{"formula": "In2 La2 S1 Se5", "sg": "Cm", "xc": "HSE06+D3(BJ)", "average volume per atom [Å3/atom]": 28.6}
{"formula": "Ge3 Pd5 Pt1", "sg": "Amm2", "xc": "PET-OMat-S (machine-learned potential)", "average volume per atom [Å3/atom]": 15.6}
{"formula": "Y5Ag", "sg": "P4/mmm", "xc": "SevenNet-0 (machine-learned potential)", "average volume per atom [Å3/atom]": 30.0}
{"formula": "Ba4SSe3", "sg": "P4/mmm", "xc": "TM", "average volume per atom [Å3/atom]": 35.1}
{"formula": "Cd3 Pb1 Se3 Te1", "sg": "Pmm2", "xc": "DFT (PBEsol)", "average volume per atom [Å3/atom]": 32.1}
{"formula": "Ge1 O4 Ti1", "sg": "Cmmm", "case": "5 GPa", "xc": "DFT-LDA", "average volume per atom [Å3/atom]": 9.5}
{"formula": "Nb2 Pd1", "sg": "I4/mcm", "case": "-2.4% (001) biaxial strain", "xc": "MACE-MPA-0 (machine-learned potential)", "average volume per atom [Å3/atom]": 17.2}
{"formula": "Al2 Ca1 O4", "sg": "P21/m", "xc": "AM05", "average volume per atom [Å3/atom]": 10.4, "experiment": "Al2 Ca1 O4 (P21/c): volume = 12.73 Å³/atom (diffraction)"}
{"formula": "I4 Pb1 Tl2", "sg": "C2/m", "xc": "DFT (PBEsol)", "average volume per atom [Å3/atom]": 40.8}
{"formula": "Al4 As4 Se1 Zn1", "sg": "R3m", "xc": "HSE06 hybrid DFT", "average volume per atom [Å3/atom]": 23.0}
{"formula": "Sc4BiSb3", "sg": "Cmmm", "xc": "mBEEF", "average volume per atom [Å3/atom]": 25.7}
{"formula": "Ag2 Cd1 Te4 V1", "sg": "I-42m", "case": "uniaxially strained by -1% along [001]", "xc": "HISS", "remark": "doubtful: it relaxed to a cell whose proportions differ from the given one's by over 8%", "average volume per atom [Å3/atom]": 32.2}
{"formula": "As1 Cu3 S4", "sg": "P-43m", "xc": "DFT (PBEsol)", "average volume per atom [Å3/atom]": 17.9, "experiment": "As1 Cu3 S4 (Pmn21): volume = 18.37 Å³/atom (diffraction)"}
{"formula": "Al3 Cu1 Ga1 In1 O8", "sg": "R3m", "xc": "DFT-LDA", "average volume per atom [Å3/atom]": 9.9}
{"formula": "Cd2 Te3 Zn1", "sg": "P3m1", "xc": "Stillinger-Weber (force field)", "average volume per atom [Å3/atom]": 31.9}
{"formula": "Ga3PAs2", "sg": "P3m1", "case": "+1.5% uniaxial strain along [0001]", "xc": "MS2", "average volume per atom [Å3/atom]": 22.4}
{"formula": "As1 P2 Rb1 Zn4", "sg": "P4/mmm", "xc": "HSE06 hybrid DFT", "average volume per atom [Å3/atom]": 21.8}
{"formula": "Si5 Sn1", "sg": "P3m1", "case": "+1.5% (0001) biaxial strain", "xc": "mBEEF", "average volume per atom [Å3/atom]": 22.7}
{"formula": "Mg3 S5 Zn2", "sg": "R3m", "xc": "r2SCAN meta-GGA", "average volume per atom [Å3/atom]": 21.4}
{"formula": "Hg2 Mg2 S1 Te3", "sg": "Pmm2", "xc": "r2SCAN meta-GGA", "average volume per atom [Å3/atom]": 31.8}
{"formula": "Ge1 Si1 Sn2", "sg": "R3m", "xc": "MS1", "average volume per atom [Å3/atom]": 28.1}
{"formula": "Al4 Ge1 O10 Sn1", "sg": "Amm2", "xc": "r2SCAN meta-GGA", "average volume per atom [Å3/atom]": 10.4}
{"formula": "Cd2 S2 Te1 Zn1", "sg": "Imm2", "xc": "HSE06 hybrid DFT", "average volume per atom [Å3/atom]": 26.5}
{"formula": "In3 N1 Sb2", "sg": "P3m1", "xc": "DFT-LDA", "average volume per atom [Å3/atom]": 27.0}